Computed values

Task: estimate the PBEsol result for ordered AlAs0.5Sb0.5 (P-4m2, No. 115) (remark: doubtful).
Answer: orientationally averaged electronic relative permittivity εr,∞ 11.30

Task: estimate the PBEsol result for zinc-blende aluminum phosphide (pressurized to 3 GPa).
Answer: orientationally averaged electronic relative permittivity εr,∞ 8.296, long-wavelength index of refraction (isotropic average) 2.880 and linear birefringence (e-ray index minus o-ray index) 0.000
As measured, AlP (cubic, F-43m) at ambient pressure has an electronic permittivity of 7.6. As measured, AlP (zincblende, F-43m) at ambient pressure has a refractive index of 3 (300 K).

Task: estimate the PBE result for ordered Mg0.5Cd0.5Te (R3m, No. 160) (remark: doubtful).
Answer: orientationally averaged electronic relative permittivity εr,∞ 6.989 and long-wavelength index of refraction (isotropic average) 2.644

Task: estimate the PBEsol result for zinc-blende GeC (F-43m).
Answer: orientationally averaged electronic relative permittivity εr,∞ 7.956, long-wavelength index of refraction (isotropic average) 2.821 and linear birefringence (e-ray index minus o-ray index) 0.000

Task: estimate the LDA result for A-type yttrium oxide.
Answer: orientationally averaged electronic relative permittivity εr,∞ 4.483, long-wavelength index of refraction (isotropic average) 2.117 and linear birefringence (e-ray index minus o-ray index) -0.042
In the lab, Y2O3 (Ia-3) shows an electronic permittivity of 3.64 and a refractive index of 1.92 (mean index).

Task: estimate the PBEsol result for K4Ag2AsBi (Amm2) (+3% biaxial strain in the (001) plane, other dimensions held) (remark: doubtful).
Answer: orientationally averaged electronic relative permittivity εr,∞ 7.706 and long-wavelength index of refraction (isotropic average) 2.776

Task: estimate the PBEsol result for Zn2SSe (P3m1) (+2.4% biaxial strain in the (0001) plane, other dimensions held) (remark: doubtful).
Answer: orientationally averaged electronic relative permittivity εr,∞ 6.806 and long-wavelength index of refraction (isotropic average) 2.609

Task: estimate the PBEsol result for PbSi5N8 (R-3m) (+1.5% biaxial strain in the (0001) plane) (remark: doubtful).
Answer: orientationally averaged electronic relative permittivity εr,∞ 6.435

Task: estimate the AM05 result for YTaO4 (P-4m2).
Answer: orientationally averaged electronic relative permittivity εr,∞ 5.908, long-wavelength index of refraction (isotropic average) 2.431 and linear birefringence (e-ray index minus o-ray index) -0.264

Q: What does PBEsol give for chalcopyrite AgGaS2 (I-42d) (remark: doubtful)?
A: The orientationally averaged electronic relative permittivity εr,∞ is 7.514 and the long-wavelength index of refraction (isotropic average) is 2.741.
When it is measured, the electronic permittivity is 5.7 (optical reflectivity) and the refractive index is 2.4 (chalcopyrite, mid-infrared).

Q: What does PBEsol give for KSr2AsI2 (P-6m2, No. 187) (remark: doubtful)?
A: The orientationally averaged electronic relative permittivity εr,∞ is 5.265 and the long-wavelength index of refraction (isotropic average) is 2.295.

Task: estimate the PBEsol result for 3C-silicon carbide (under biaxial strain of +2.25% in the (110) plane, other dimensions fixed).
Answer: orientationally averaged electronic relative permittivity εr,∞ 7.255 and long-wavelength index of refraction (isotropic average) 2.693
Experiment gives unstrained SiC (3C, F-43m) an electronic permittivity of 6.52 (index squared extrapolated to zero photon energy, refractive index extrapolation) and a refractive index of 2.64 (at 620 nm, 293 K).

Q: What does PBEsol give for Cu2CN2 (I4/mmm, No. 139) ((100) biaxial strain, ε = -0.75%) (remark: doubtful)?
A: The orientationally averaged electronic relative permittivity εr,∞ is 6.703 and the long-wavelength index of refraction (isotropic average) is 2.589.

Task: estimate the PBE+D3(BJ) result for Sb2SSeTe (R3m, No. 160) (under biaxial strain of +1.5% in the (0001) plane, other dimensions fixed) (remark: doubtful).
Answer: orientationally averaged electronic relative permittivity εr,∞ 30.44 and long-wavelength index of refraction (isotropic average) 5.518

Task: estimate the PBE result for Rb2HfF6 (P-3m1).
Answer: orientationally averaged electronic relative permittivity εr,∞ 2.119, long-wavelength index of refraction (isotropic average) 1.456, linear birefringence (e-ray index minus o-ray index) -0.014 and lowest zone-centre optic mode frequency (negative when imaginary) -25.42 cm-1

Q: What does PBEsol give for magnesium antimonate (P4_2/mnm, No. 136) (remark: doubtful)?
A: The orientationally averaged electronic relative permittivity εr,∞ is 4.217 and the long-wavelength index of refraction (isotropic average) is 2.054.
Experimentally, it has a refractive index of 1.885 (bystromite, at 589 nm).

Q: What does PBE give for Y2ScInN4 (I-4m2, No. 119) ((001) biaxial strain, ε = +1.5%) (remark: doubtful)?
A: The orientationally averaged electronic relative permittivity εr,∞ is 10.07.

Task: estimate the PBE result for In2GaP3 (Cm) (remark: doubtful).
Answer: orientationally averaged electronic relative permittivity εr,∞ 10.97 and long-wavelength index of refraction (isotropic average) 3.312

Task: estimate the PBEsol result for spinel CdY2S4 (Fd-3m, No. 227) (remark: doubtful).
Answer: orientationally averaged electronic relative permittivity εr,∞ 6.449 and long-wavelength index of refraction (isotropic average) 2.539

Q: What does PBE give for cubic strontium fluoride?
A: The orientationally averaged electronic relative permittivity εr,∞ is 2.247, the long-wavelength index of refraction (isotropic average) is 1.499 and the linear birefringence (e-ray index minus o-ray index) is 0.000.
As measured, it has an electronic permittivity of 2.07 (fluorite) and a refractive index of 1.47 (at 266 nm).

Q: What does PBE+D2 give for calcium fluoride (Fm-3m, No. 225)?
A: The orientationally averaged electronic relative permittivity εr,∞ is 2.284.
In experiments on it, the electronic permittivity is 2.05.

Task: estimate the PBEsol result for Ca2ZnN2 (I4/mmm, No. 139) (remark: doubtful).
Answer: orientationally averaged electronic relative permittivity εr,∞ 6.447 and long-wavelength index of refraction (isotropic average) 2.539

Task: estimate the PBEsol result for ordered Sc0.5In0.5N (R-3m, No. 166).
Answer: orientationally averaged electronic relative permittivity εr,∞ 8.927 and lowest zone-centre optic mode frequency (negative when imaginary) 130.1 cm-1

Task: estimate the r2SCAN result for ZrHf2N4 (R3m, No. 160).
Answer: orientationally averaged electronic relative permittivity εr,∞ 8.345 and long-wavelength index of refraction (isotropic average) 2.889